1. Al6N4PAs (P3m1): DFT (r2SCAN) Debye temperature from elastic constants 633.6 K
2. GaTi3N (Cmcm): DFT (PBEsol) Debye temperature from elastic constants 618.1 K
3. V2TaC2 (Immm): DFT (PBEsol) Debye temperature from elastic constants 574.2 K
4. ZnTiO3 (zinc metatitanate) (Pnma): DFT (r2SCAN) Debye temperature from elastic constants 678.6 K
5. Sn2BO3Br (P321): AM05 Debye temperature from elastic constants 224.6 K
6. Al6Ti (C2/m): hybrid DFT (HSE06) Debye temperature from elastic constants 376.5 K
7. Sc6GeTe3Se2 (C2/m): DFT (r2SCAN) Debye temperature from elastic constants 342.9 K
8. ordered In0.8Ga0.2P0.8As0.2 (I-4m2): DFT (PBEsol) Debye temperature from elastic constants 298.4 K, hole effective mass m_h* harmonically averaged over directions 0.092 m₀
9. Ba3SiSe (Imma): DFT (PBEsol) Debye temperature from elastic constants 138.5 K
10. D022-GaMn3: MACE-MPA-0 (machine-learned potential) (remark: not the ground state; doubtful: it relaxed to a cell whose proportions differ from the given one's by over 8%) Debye temperature from elastic constants 383.7 K
11. NiAs-type platinum monobismuthide (P63/mmc): DFT (r2SCAN) Debye temperature from elastic constants 178.5 K; vs measured: Debye temperature = 158 K (from the low-temperature heat capacity, on a single crystal)
12. InTlK2Sb2 (Cm), at the lattice parameters of K2AlInSb2: hybrid DFT (HSE06) Debye temperature from elastic constants 109.6 K
13. Pd2Cu3In2 (C2/m): DFT (r2SCAN) Debye temperature from elastic constants 233.0 K
14. ordered ReSi0.5Ge0.5 (P21): DFT (r2SCAN) Debye temperature from elastic constants 349.4 K
15. MnCuO2 (P-1): DFT (r2SCAN) Debye temperature from elastic constants 421.4 K
16. Pb5Se4Te (I4/m): DFT (r2SCAN) Debye temperature from elastic constants 195.1 K
17. ordered K2CuP0.5Sb0.5 (Amm2): DFT (r2SCAN) Debye temperature from elastic constants 196.4 K
18. InAlPAs (P3m1): DFT (PBEsol) Debye temperature from elastic constants 322.6 K
19. ordered LiMg0.5Cd0.5As (P-4m2): DFT (r2SCAN) Debye temperature from elastic constants 363.0 K
20. Sr2CdH6 (P-3m1), on the lattice of Sr2MgH6: DFT (PBEsol) Debye temperature from elastic constants 424.3 K
21. La6Sb3PSe2 (C2/m), at the lattice parameters of La6As3PSe2: DFT (r2SCAN) Debye temperature from elastic constants 273.8 K
22. NbHfMgC (P2/m): hybrid DFT (HSE06) Debye temperature from elastic constants 371.1 K
23. Sc4AsSe4 (C2/m): DFT (PBEsol) Debye temperature from elastic constants 359.6 K
24. hexagonal diamond tin: DFT (PBEsol) Debye temperature from elastic constants 203.5 K; vs measured: Sn (metallic, I41/amd): Debye temperature = 200 K